DFT results

compound & space group & case & method & remark & result & experiment \\
\hline
copper bismuth selenide CuBiSe₂ & #62 & Te_{Se} defect (4-fold site), site fraction 1/16 & AK13 & - & calculated maximum bandgap in the neighbourhood of the Fermi energy 0.747 eV; calculated HOMO-LUMO gap 0.747 eV & - \\
potassium copper sulfide KCuS & #62 & I_{S} defect, site fraction 1/8 & HSE12s & - & calculated maximum bandgap in the neighbourhood of the Fermi energy 1.746 eV; calculated HOMO-LUMO gap 0.706 eV; total spin moment per cell 0.999 μB; highest spin moment of any atom 0.111 μB & - \\
calcium niobium nitride Ca₃NbN₃ & #63 & neutral V_{Ca} defect (5-fold site), 28-atom host supercell & r²SCAN & doubtful: the moment doesn't fit the electron count, so bands are partly filled on this k-mesh & calculated maximum bandgap in the neighbourhood of the Fermi energy 0.395 eV; calculated HOMO-LUMO gap 0.000 eV & - \\
cadmium mercury zinc selenide Cd₂Hg₃ZnSe₆ & #156 & - & HSEsol & - & calculated maximum bandgap in the neighbourhood of the Fermi energy 0.449 eV; calculated HOMO-LUMO gap 0.449 eV & - \\
F₂MgMnO₈P₂V & #2 & neutral vanadium self-interstitial, 30-atom host supercell & WC & - & calculated maximum bandgap in the neighbourhood of the Fermi energy 0.405 eV; calculated HOMO-LUMO gap 0.041 eV & - \\
aluminum vanadium oxide AlVO₄ & #13 & - & HSE & - & calculated maximum bandgap in the neighbourhood of the Fermi energy 2.917 eV; calculated HOMO-LUMO gap 2.917 eV & - \\
sodium lead iridium hydride NaPbIrH₆ & #216 & Ni_{Ir} defect, site fraction 1/4 & B3PW91 & doubtful: the run may have ended in a false, metastable or unconverged electronic or spin state & calculated maximum bandgap in the neighbourhood of the Fermi energy 1.998 eV; total spin moment per cell 0.250 μB; highest spin moment of any atom 0.121 μB & - \\
magnesium carbide MgC₂ & #136 & Cd_{Mg} defect, site fraction 1/16 & r²SCAN & - & calculated maximum bandgap in the neighbourhood of the Fermi energy 2.623 eV; calculated HOMO-LUMO gap 2.623 eV & - \\
LiHSe & Cc & S substituting for Se, 1 in 24 & r²SCAN & - & calculated maximum bandgap in the neighbourhood of the Fermi energy 3.279 eV; calculated HOMO-LUMO gap 3.279 eV & - \\
Cd₄SSe₄Zn & #160 & neutral Sᵢ defect, 30-atom host supercell & MS-B86bl & - & calculated maximum bandgap in the neighbourhood of the Fermi energy 0.748 eV; calculated HOMO-LUMO gap 0.748 eV & - \\
intermetallic LiLaPtSn & #216 & Ni_{Pt} defect, site fraction 1/8 & BLYP & - & calculated maximum bandgap in the neighbourhood of the Fermi energy 0.552 eV; calculated HOMO-LUMO gap 0.552 eV & - \\
Cs6Tl3Ti3Br16Cl2 & Cm & close pair & HSE & doubtful & calculated maximum bandgap in the neighbourhood of the Fermi energy 2.626 eV & - \\
Cd₂Mg₂Se₃Te & #8 & - & B3LYP & - & calculated maximum bandgap in the neighbourhood of the Fermi energy 2.228 eV; calculated HOMO-LUMO gap 2.228 eV & - \\
chalcopyrite CuInTe₂ & - & Mo_{Cu} defect, site fraction 1/8 & HSE & - & calculated maximum bandgap in the neighbourhood of the Fermi energy 0.414 eV; calculated HOMO-LUMO gap 0.000 eV & undoped CuInTe2 (I-42d): band gap = 0.96 eV \\
F₃OV & - & neutral v_{O} defect in a sheet, 40-atom host supercell & GGA-PBEsol & - & calculated maximum bandgap in the neighbourhood of the Fermi energy 2.971 eV; calculated HOMO-LUMO gap 0.223 eV & - \\
cesium actinium sulfide CsAcS₂ & #160 & - & HSE & - & calculated maximum bandgap in the neighbourhood of the Fermi energy 3.783 eV; calculated HOMO-LUMO gap 3.783 eV & - \\